Rh4Pt5, (110) film, about 12 Å thick ({100} on the underlying cubic axes), with Ir for the outermost Pt / PBEsol / average nearest-neighbor distance ⟨dNN⟩ 2.642 angstrom / out-of-plane distance between the outermost atoms 9.511 angstrom / nearest-neighbour separation between a substitutional atom and the host film 2.585 angstrom
Pd6Ag2B (Fm-3m) / PET-OMat-S (machine-learned potential) (remark: without LO-TO splitting) / highest optical phonon frequency at Γ 524 cm^-1
B2 Ta2 W1 (P4/mbm), (1 0 0) surface, 9.1 Å film / r2SCAN / DOS within ~0.2 eV of EF 0.468 states/eV per atom
S3 Sc2 (Fddd), Ga(Sc) defect (site 2 of 2), 1 in 16 / r2SCAN+rVV10 / computed largest energy gap near the Fermi level 1.179 eV / computed E_LUMO − E_HOMO 1.179 eV [observed: undoped S3 Sc2 (Fddd): band gap 2.53 eV (powder, diffuse reflection spectroscopy)]